{"formula": "Na4Br3Cl", "sg": "Pm-3m", "xc": "SCAN", "computed energy band gap [eV]": 5.2}
{"formula": "calcium manganese oxide (Ca2MnO3)", "sg": "Immm", "xc": "rev-vdW-DF2+U", "maximum spin magnetic moment on a single atom [μB]": 4.573}
{"formula": "Sc3SeP2", "sg": "Immm", "xc": "GGA-PBEsol", "Θ_D (elastic) [K]": 506.8}
{"formula": "MgS3TeZn3", "sg": "P3m1", "case": "at the lattice parameters of CdZn3S3Te", "xc": "HISS+SOC", "computed E_g (direct) [eV]": 0.977}
{"formula": "Br3INV", "sg": "P-1", "case": "at the lattice parameters of VNICl3", "xc": "PET-MAD-S 1.6+D3(BJ) (machine-learned potential)", "remark": "without LO-TO splitting", "maximum zone-center phonon frequency (no LO-TO splitting) [cm-1]": 1059}
{"formula": "magnesium zinc arsenide (Mg2ZnAs2)", "sg": "P3m1", "case": "under biaxial strain of -2.25% in the (0001) plane", "xc": "PET-MAD-S 1.6 (machine-learned potential)", "volume per atom [Å³ per atom]": 20}
{"formula": "GeHfPZr", "sg": "R3m", "xc": "PET-OMat-S (machine-learned potential)", "remark": "without LO-TO splitting", "maximum zone-center phonon frequency (no LO-TO splitting) [cm-1]": 356}
{"formula": "MgCdZnS3", "sg": "R3m", "xc": "GGA-PBEsol", "C13 [GPa]": 45.65, "C33 [GPa]": 110.4, "C44 [GPa]": 16.93, "isotropic Poisson ratio (VRH)": 0.355, "longitudinal sound velocity v_l (polycrystalline) [km s⁻¹]": 4.941, "transverse wave speed c_T in a polycrystalline solid [km s⁻¹]": 2.340}
{"formula": "YInH6", "sg": "R-3m", "xc": "HSE", "remark": "doubtful: it includes the strain energy of another functional's geometry", "E_form [eV per atom]": 0.1}
{"formula": "Na2TiCrS4", "sg": "P2/m", "xc": "PBEsol+DMFT", "largest local d moment surviving at long times in the paramagnet [μB]": 3.270, "max. instantaneous d moment [μB]": 3.474}
{"formula": "cesium rubidium palladium chloride (CsRbPdCl4)", "sg": "Pmmm", "xc": "HSE", "E_form [eV per atom]": -1.6}
{"formula": "ordered Mg0.5Cd0.5Pt", "sg": "I4/mmm", "xc": "r2SCAN+SOC", "volume per atom [Å³ per atom]": 16}
{"formula": "tetragonal O3PbTi", "xc": "DFT-LDA", "remark": "doubtful: it relaxed to a cell whose proportions differ from the given one's by over 8%", "volume per atom [Å³ per atom]": 12, "observed": "volume = 12.67 Å³/atom (158 K, diffraction)"}
{"formula": "Ge3Si2Sn", "sg": "Cm", "case": "under biaxial strain of -2% in the (001) plane", "xc": "TASK", "computed energy band gap [eV]": 0.6}
{"formula": "tin iodide (SnI2)", "sg": "C2/m", "xc": "RS-DDH+SOC", "computed energy band gap [eV]": 2.1, "observed": "band gap = 2.4 eV"}
{"formula": "Ga2S3Sb2Se2Te", "sg": "P1", "case": "at the lattice parameters of Ga2Al2TeS3Se2", "xc": "HSE", "computed energy band gap [eV]": 0.8}